Calculated properties

With PBE+D3(BJ), we obtain for ZrSnS4 (P2/m) (-2% uniaxial strain along [001]) a volume per atom of 22 Å^3/atom. With DFT (r2SCAN), we obtain for VHfN2 (P-6m2) ((0001) in-plane biaxial strain of +2.4%) a volume per atom of 10 Å^3/atom. With optB88-vdW, we obtain for Ru2CuAl6 (C2/m) (at 10 GPa) a volume per atom of 13 Å^3/atom. With DFT-PBEsol, we obtain for Al2Ni3Mn (P4/mmm) a volume per atom of 12 Å^3/atom. With DFT (r2SCAN), we obtain for LiF (-0.5% [001] uniaxial strain) a volume per atom of 8 Å^3/atom. Experiment gives unstrained LiF (Fm-3m) a volume of 8.17 Å³/atom (diffraction). Calculations on AgAl2S4 (I4/mmm) with PET-OMat-S (machine-learned potential) yield a volume per atom of 22 Å^3/atom. Calculations on Pb6S5Se (P-3m1) with DFT-PBE yield a volume per atom of 27 Å^3/atom. Calculations on ordered Al0.5Ga0.5As (Cm) with DFT-PBEsol yield a volume per atom of 23 Å^3/atom. With DFT-PBEsol, we obtain for Pd a volume per atom of 15 Å^3/atom. Experiment gives it a volume of 14.75 Å³/atom (diffraction). Calculations on InLiTe2 (R3m) with PET-OMat-S+D3(BJ) (machine-learned potential) yield a volume per atom of 32 Å^3/atom. With DFT-PBEsol, we obtain for NaO (P-62m) a volume per atom of 12 Å^3/atom. As measured, NaO (P-62m) has a volume of 12.40 Å³/atom (diffraction). With DFT-PBEsol, we obtain for Mg4Zn3O7 (R-3m) (+0.75% uniaxial strain along [0001]) a volume per atom of 10 Å^3/atom. Calculations on CaGa2 (Fd-3m) with TPSS yield a volume per atom of 20 Å^3/atom. With MACE-MPA-0+D3(BJ) (machine-learned potential), we obtain for Sc3Y2N5 (C2/m) ((001) in-plane biaxial strain of -1.5%) a volume per atom of 12 Å^3/atom. Calculations on Ru2CuNi (Pmmm) with PET-OMat-S (machine-learned potential) yield a volume per atom of 13 Å^3/atom. With DFT-PBEsol, we obtain for Al4Rh3 (Cm) a volume per atom of 15 Å^3/atom. With CHGNet 0.3.0 (machine-learned potential), we obtain for NiWO4 (P2/c) (-2.4% uniaxial strain along [100]) a volume per atom of 11 Å^3/atom. Measurements on unstrained NiWO4 (P2/c) find a volume of 10.65 Å³/atom (diffraction). With MACE-MPA-0 (machine-learned potential), we obtain for NiPtFe2 (Pmmm) a volume per atom of 13 Å^3/atom. With PET-OMAD-S (machine-learned potential), we obtain for Ti2PBr (P-6m2) ((0001) in-plane biaxial strain of -1%) a volume per atom of 16 Å^3/atom. Calculations on cotunnite-type BaH2 with DFT-PBEsol yield a volume per atom of 18 Å^3/atom. Measurements on BaH2 (Pnma) find a volume of 18.54 Å³/atom (diffraction). Calculations on TiC (P6_3mc) with MACE-MPA-0 (machine-learned potential) yield a volume per atom of 12 Å^3/atom. Measurements on TiC (Fm-3m) find a volume of 10.13 Å³/atom (diffraction). With DFT-PBEsol, we obtain for BiPb5 (R32) a volume per atom of 30 Å^3/atom. With DFT-PBEsol, we obtain for RhMn3N (Pm-3m) ((001) in-plane biaxial strain of +3.6%) (remark: doubtful) a volume per atom of 11 Å^3/atom. Calculations on VTa4TiC4 (C2/m) with DFT-PBEsol yield a volume per atom of 12 Å^3/atom. Calculations on CdHgZn2S4 (P3m1) with MACE-MPA-0 (machine-learned potential) yield a volume per atom of 23 Å^3/atom. With DFT (LDA), we obtain for ordered Cd0.5Hg0.5S (P3m1) a volume per atom of 24 Å^3/atom. Calculations on rock-salt LiCl (Fm-3m) with BLYP yield a volume per atom of 18 Å^3/atom. When LiCl (Fm-3m) is measured, the volume is 17.00 Å³/atom (diffraction). With DFT-PBE, we obtain for L12 Pd3La (Pm-3m) a volume per atom of 19 Å^3/atom. Measurements on it find a volume of 18.98 Å³/atom (diffraction). Calculations on WNbO4 (Pmn2_1) with DFT (r2SCAN) yield a volume per atom of 11 Å^3/atom. With DFT-PBE, we obtain for LiPd (P-6m2) a volume per atom of 14 Å^3/atom. As measured, it has a volume of 13.76 Å³/atom (diffraction). With DFT-PBEsol, we obtain for ordered Mg0.4Zn0.6O (R3m) a volume per atom of 12 Å^3/atom. Calculations on HfTaC2 (P4/mmm) with WC yield a volume per atom of 12 Å^3/atom.